Simulation summary

Formula & Space group & System & Theory & Calculated band gap [eV] & measured \\
\hline
1T-HfS2 & P-3m1 & -3% biaxial strain in the (0001) plane & HSE06@PBE & 1.4 & unstrained HfS2 (CdI2-type layered hexagonal, P-3m1): band gap 2.01 eV (single crystal, 300 K, optical absorption) \\
ordered Sn$_{0.5}$Si$_{0.5}$O$_2$ & #65 & - & WC & 1.7 & - \\
Hf$_2$SrBaO$_6$ & #123 & - & revPBE & 3.7 & - \\
ordered In$_{0.5}$Ga$_{0.5}$S & #187 & - & rSCAN & 1.4 & - \\
GaInPAs & #156 & - & HSE06 & 1.1 & - \\
cubic SrTiO3 & Pm-3m & -3.6% biaxial strain in the (110) plane, other dimensions held & HSEsol & 3.2 & unstrained SrTiO3 (perovskite, Pm-3m): band gap 3.3 eV \\
GaCoMn$_2$N & #123 & under +2.25% shear between [100] and [001] & PBE & 0.0 & - \\
Ag2Ga2SeS3 & P1 & -1.2% biaxial strain in the (001) plane & PBE0 & 0.0 & - \\